DFT results

- Ca3La6BC2Sn3 (C2/m, no. 12): r2SCAN volume 27.9 Å3/atom
- Ni2CuIn (Pmmn): r2SCAN volume 13.0 Å3/atom
- Zr2CrAg (P4/mmm, no. 123), +2% biaxial strain in the (001) plane: SevenNet-l3i5 (machine-learned potential) volume 18.7 Å3/atom
- PuGe3 (Pm-3m, no. 221): r2SCAN (remark: not the ground state) volume 19.5 Å3/atom
- CrN (I4/mmm), -1% biaxial strain in the (110) plane: PBEsol volume 8.3 Å3/atom; vs experimental value: unstrained CrN (Fm-3m): volume 8.92 Å³/atom (diffraction)
- FeCoNi6 (Pmm2, no. 25): MEAM (force field) volume 11.1 Å3/atom
- NiSiP2 (P-4m2, no. 115), -1% biaxial strain in the (001) plane: MACE-MPA-0 (machine-learned potential) volume 16.7 Å3/atom
- C17H22O5S (P1, no. 1), at 6 GPa: r2SCAN+D3(BJ) (remark: doubtful: the cell isn't fully relaxed) volume 7.1 Å3/atom; vs experimental value: C17H22O5S (P1) at ambient pressure: volume 9.11 Å³/atom (100 K, diffraction)
- RbZnP (P-6m2, no. 187): PET-MAD-S 1.6 (machine-learned potential) volume 25.9 Å3/atom
- CdMg2ZnTe4 (Pmm2, no. 25): r2SCAN volume 32.7 Å3/atom
- Ba4Ni (Fdd2): PBEsol volume 47.9 Å3/atom
- Fe6PtNi2 (P-3m1, no. 164): EAM (force field) volume 11.8 Å3/atom